monoclinic Ge5SiP6 (Cm, #8); DFT (LDA); computed band gap Eg 0.21 eV
In2TeSe (P3m1); GW (G0W0@PBE); computed band gap Eg 0.66 eV
rhombohedral GaAlNP (R3m, #160), constrained to the GaAlNAs lattice; DFT-PBEsol; computed band gap Eg 0.00 eV
chalcopyrite LiInTe2 (I-42d); HSEsol; computed band gap Eg 2.02 eV; vs lab value: band gap = 1.46 eV (chalcopyrite)
hexagonal Cu2SnAg (P-6m2, #187); DFT-PBE; computed band gap Eg 0.00 eV
zeta-FeZn13, (001) in-plane biaxial strain of +1.6%; DFT-PBEsol; computed band gap Eg 0.00 eV
orthorhombic ordered Ga0.5Al0.5N (Ima2, #46); HSE06@PBE; computed band gap Eg 4.13 eV
HfSnS2Se2, two-dimensional crystal; DFT-r2SCAN; computed band gap Eg 0.31 eV
trigonal AlBP2 (P3m1, #156), constrained to the GaBP2 lattice; LDA (VWN); computed band gap Eg 0.49 eV
orthorhombic CdMg3S2Se2 (Cmm2, #35), +1.5% (001) biaxial strain, out-of-plane dimension fixed; HSE06@PBE; computed band gap Eg 3.04 eV
hexagonal ordered VS1.5Se0.5 (P-6m2, #187), +3% (0001) biaxial strain, out-of-plane dimension fixed; PBE+D3(BJ); computed band gap Eg 0.00 eV
W4SeS7 (R3m), +0.5% biaxial strain in the (0001) plane; HSE06@PBE; computed band gap Eg 1.37 eV
orthorhombic ordered Hf0.25Zr0.75O2 (Pmm2, #25), (100) in-plane biaxial strain of +2%; DFT (LDA); computed band gap Eg 3.96 eV
cubic PbTiO3 (Pm-3m, #221), constrained to the BaTiO3 lattice; DFT-PBE; computed band gap Eg 1.70 eV
calcite-type InBO3 (R-3c), -1.5% biaxial strain in the (0001) plane, other dimensions held; r2SCAN+rVV10; computed band gap Eg 3.86 eV; vs lab value: unstrained InBO3 (R-3c): band gap = 5.4 eV (powder)
tetragonal SrPbZr2O6 (I-42m, #121); WC; computed band gap Eg 3.31 eV
monoclinic Ta3VO8 (P2/m, #10), (001) in-plane biaxial strain of +2%; HSEsol; computed band gap Eg 0.00 eV
rhombohedral ordered Sc0.75Al0.25N (R-3m, #166); DFT-PBEsol (remark: doubtful: the gap is so narrow that the bands may be crossed or inverted); computed band gap Eg 0.14 eV
triclinic Na6AsPS4Se4 (P1, #1); PBE+D3(BJ); computed band gap Eg 1.01 eV
cubic perovskite CsCaBr3 (Pm-3m); DFT-HSE06; computed band gap Eg 5.59 eV
LaYO3 (P3m1), -1% biaxial strain in the (10-10) plane; DFT-PBEsol; computed band gap Eg 3.98 eV
wurtzite MgTe, (0001) in-plane biaxial strain of +2.4%; GW (G0W0@PBE); computed band gap Eg 3.39 eV; vs lab value: unstrained MgTe (β, wurtzite, P63mc): band gap = 3.49 eV (direct)
ScBiAl2O6 (R3), +1.6% uniaxial strain along [0001]; DFT (LDA); computed band gap Eg 2.97 eV
trigonal ordered MoS1.5Se0.5 (P3m1, #156), uniaxially strained by +1% along [11-20]; DFT (LDA); computed band gap Eg 0.61 eV; vs lab value: MoS1.5Se0.5 (alloy, P63/mmc): optical gap = 1.79 eV (1 layer, photoluminescence)
tetragonal LaPbAlNbO6 (I-4m2, #119); DFT-PBE; computed band gap Eg 0.00 eV
monoclinic HfTiV2O8 (Pm, #6), (001) in-plane biaxial strain of -3%; DFT-PBEsol; computed band gap Eg 0.00 eV
tetragonal ZnCdAl (P4mm, #99), uniaxially strained by -3% along [110]; DFT-PBE; computed band gap Eg 0.00 eV
tetragonal Ba2Bi (I4/mmm, #139); RPBE; computed band gap Eg 0.00 eV
orthorhombic ordered InTe0.75S0.25 (Cmmm, #65), +1.6% (001) biaxial strain, out-of-plane dimension fixed; HSE06@PBE; computed band gap Eg 0.64 eV
rhombohedral ordered In0.5Al1.5O3 (R3, #146), (0001) in-plane biaxial strain of -2%; HSE06@PBE; computed band gap Eg 5.68 eV
Hf2ZrTi2N5 (I4/mmm), +1.5% biaxial strain in the (001) plane; SCAN; computed band gap Eg 0.00 eV
α-Si3N4 (P31c), +1.6% uniaxial strain along [0001]; PBE0@PBE; computed band gap Eg 7.02 eV; vs lab value: unstrained Si3N4 (P31c): optical gap = 5.6 eV (powder, diffuse reflectance edge)